[PBE] cubic BaZrO3 [Pm-3m], started as Amm2 (remark: doubtful: it includes the strain energy of another functional's geometry): energy of formation = -3.28 eV per atom [lab value: formation enthalpy = -1780 kJ/mol (298 K, Barin's thermochemical tables)]
[PET-OMAD-S (machine-learned potential)] YGa5N6 [P2/m]: energy of formation = -0.40 eV per atom
[MACE-MPA-0 (machine-learned potential)] PbGe5C2 [P3m1] (remark: doubtful: it includes the strain energy of another functional's geometry): energy of formation = 0.47 eV per atom
[PBEsol] MgCdZn8O10 [P3m1]: energy of formation = -1.55 eV per atom
[LDA] VWCN [Pmm2] (remark: doubtful: it includes the strain energy of another functional's geometry): energy of formation = -0.73 eV per atom
[SevenNet-l3i5 (machine-learned potential)] Cs2LiInCl6 [R-3m]: energy of formation = -1.70 eV per atom
[PBE+D3(BJ)] Cd2Sb2Te5 [P-3m1]: energy of formation = -0.20 eV per atom
[MS2] TaV2MoSe6 [R3] (remark: doubtful: it includes the strain energy of another functional's geometry): energy of formation = -0.66 eV per atom
[WC] Pd8Ge3Si [Pmm2] (remark: doubtful: it includes the strain energy of another functional's geometry): energy of formation = -0.46 eV per atom
[r²SCAN] Sr2Au2SiGe [Pmm2] (remark: doubtful: it includes the strain energy of another functional's geometry): energy of formation = -0.72 eV per atom
[PBE] MgCdZn2O4 [P3m1]: energy of formation = -1.60 eV per atom
[MACE-MPA-0 (machine-learned potential)] LuInO3 [I4/mcm]: energy of formation = -2.35 eV per atom
[PBE] Fe3AuSi6 [R-3m]: energy of formation = -0.22 eV per atom
[RPBE] In2GeSnO7 [Cm] (remark: doubtful: it includes the strain energy of another functional's geometry): energy of formation = -1.37 eV per atom
[PBE] TiWAl2Co2 [C222_1]: energy of formation = -0.33 eV per atom
[PET-OMat-S (machine-learned potential)] GeSb2S2Te2 [I-4m2]: energy of formation = -0.01 eV per atom
[PET-OMat-S (machine-learned potential)] NbTiN2 [C2]: energy of formation = -1.36 eV per atom
[LDA] Hf2SSe3 [P-3m1], P-3m1 configuration, 25% heteroatomic pairs (remark: doubtful: it includes the strain energy of another functional's geometry): energy of formation = -1.48 eV per atom
[PBE] LaZn3Si2 [P6/mmm]: energy of formation = -0.16 eV per atom
[PBE] B2NAs [R3m] (remark: doubtful: it includes the strain energy of another functional's geometry): energy of formation = 0.17 eV per atom
[PBEsol] CoV2RuO6 [R3] (remark: doubtful): energy of formation = -1.74 eV per atom
[r²SCAN] BaPbHf2O6 [P4/mmm]: energy of formation = -3.19 eV per atom
[PET-OMat-S (machine-learned potential)] Mo3Cr3Ge2 [R32]: energy of formation = -0.07 eV per atom
[SevenNet-0 (machine-learned potential)] MgAl2O4 [R3m]: energy of formation = -2.97 eV per atom [lab value: MgAl2O4 (spinel, Fd-3m): formation enthalpy = -2299.9 kJ/mol]